Calculated properties

Within optB86b-vdW, Sc2InYN4 (R-3m) is found to have a computed E_g (direct) of 1.575 eV.
Within HSE03, MgAgScTe3 (Cm) is found to have a computed E_g (direct) of 2.080 eV, a m_h* (harmonic average over directions) of 0.885 mₑ, a G_VRH of 8.94 GPa, an E_Hill of 24.85 GPa, a Hill-averaged Poisson ratio of 0.390 and a longitudinal sound speed in the polycrystalline material of 3.307 km/s.
Ba4BiTeSBr (I-4m2) was studied in rev-vdW-DF2, where its computed E_g (direct) equals 0.690 eV.
BiSBr (P21/m) was studied in DD-r2SCANH, where its computed E_g (direct) equals 2.989 eV. Measurements on BiSBr (Pnma) find a smallest direct gap of 1.97 eV (nanostructure, diffuse reflectance).
Within SCAN, NaBiSe2 (R-3m) is found to have a computed E_g (direct) of 1.412 eV.
Within PBEsol, Cs2GeP2 (Ibam) (-3.6% (100) biaxial strain, out-of-plane dimension fixed) is found to have a computed E_g (direct) of 1.488 eV.
Cd2HfO4 (C2/m) (+1.5% isotropic strain within the (001) plane) was studied in PBEsol, where its computed E_g (direct) equals 1.736 eV.
Within PBEsol, Li4RaSb2 (R-3m) is found to have a computed E_g (direct) of 0.967 eV.